Computed values

[PBEsol] chalcopyrite CuBSe2 (I-42d), -4.5% biaxial strain in the (100) plane, other dimensions held (remark: without LO-TO splitting): top zone-centre optical mode = 656 cm⁻¹
[HSE06] scheelite-type calcium molybdate (I41/a, tetragonal), (110) in-plane biaxial strain of -0.5%: V/N = 13.0 Å³/atom [lab value: unstrained CaMoO4 (I41/a): volume 12.99 Å³/atom (298 K, diffraction)]
[r2SCAN] Pb2Ge7Si3 (P3m1, trigonal): D_calc = 5.638 g/cm³, mean nearest-neighbour (NN) spacing = 2.466 Å, cell parameter a = 4.087 Å, unit cell dimension c = 20.51 Å, ⟨d_NN⟩ (Pb site, 4-fold coordination) = 2.644 Å
[HISS] MoTa4VC6 (P-3m1, trigonal): DOS near E_F (about ±0.4 eV) = 0.311 states/eV per atom
[r2SCAN] Mo3VN4 (P-6m2, hexagonal), under +2.4% shear between [0001] and [1-100]: resistivity ρ at 300 K = 30.0 uOhm cm
[PBEsol] MgCd5S4TeSe (Pm, monoclinic): m_h* (harmonic average over directions) = 0.340 m_e, VRH shear modulus G = 16.25 GPa, isotropic Young's modulus in the Voigt–Reuss–Hill (VRH) scheme = 44.35 GPa, maximum zone-centre phonon frequency ω_max of the modelled cell = 334.8 cm⁻¹, enthalpy of mixing ΔH_mix from the Pmm2 end members Cd5MgS4Se2 and Cd5MgS4Te2 = 0.485 meV atom⁻¹, Voigt-Reuss-Hill Poisson ratio ν_VRH = 0.364
[rev-vdW-DF2] TiZr2Se6 (C2/m, monoclinic): formation energy from the elements = -1.30 eV atom⁻¹
[r2SCAN+D3(BJ)] CuTiB (Cmcm, orthorhombic): DOS near E_F (about ±0.2 eV) = 0.322 states/eV per atom
[r2SCAN] Lu2CaSbN (P4/mmm, tetragonal), using the CaLa2SbN cell parameters: ρλ figure of merit for c-axis transport = 9.555 10⁻¹⁶ Ω m²
[PBEsol] potassium dichloroiodate (C2/c, monoclinic): V/N = 37.4 Å³/atom [lab value: KICl2 (P21/c): volume 33.47 Å³/atom (diffraction)]
[r2SCAN] barium aluminum tantalate (P4/mmm, tetragonal): computed bandgap = 1.27 eV
[WC] Sn2NaAgCl6 (R3, rhombohedral): lowest zone-center optical phonon frequency (negative if imaginary) = 43.54 cm⁻¹
[r2SCAN] wurtzite boron phosphide (P63mc, hexagonal), [0001] axis strained uniaxially by +0.8%: cell parameter a = 3.187 Å, unit cell dimension c = 5.332 Å, D_calc = 2.959 g/cm³, mean nearest-neighbour (NN) spacing = 1.959 Å, shortest B–X distance (X in the first shell) = 1.959 Å, maximum distance from B to its first-shell neighbors = 1.993 Å [lab value: unstrained BP (cubic, F-43m): density 2.97 g/cm³ (theoretical density)]
[HISS+SOC] SnNb2 (Cmmm, orthorhombic): DOS near E_F (about ±0.2 eV) = 0.347 states/eV per atom, VRH shear modulus G = 66.86 GPa, isotropic Young's modulus in the Voigt–Reuss–Hill (VRH) scheme = 177.8 GPa, Voigt-Reuss-Hill Poisson ratio ν_VRH = 0.330, longitudinal sound speed in the polycrystalline material = 5.402 km/s, transverse acoustic velocity v_T in polycrystalline form = 2.724 km/s
[r2SCAN+D4] Cs2SeI4 (I4/mmm, tetragonal), (001) in-plane biaxial strain of -3%: ε_s = 7.1
[GFN1-xTB (tight binding)] zincblende indium nitride, at 7.5 gigapascals (remark: without LO-TO splitting): top zone-centre optical mode = 467 cm⁻¹ [lab value: InN (F-43m): highest zone-centre phonon 457 cm⁻¹ (film, Raman scattering)]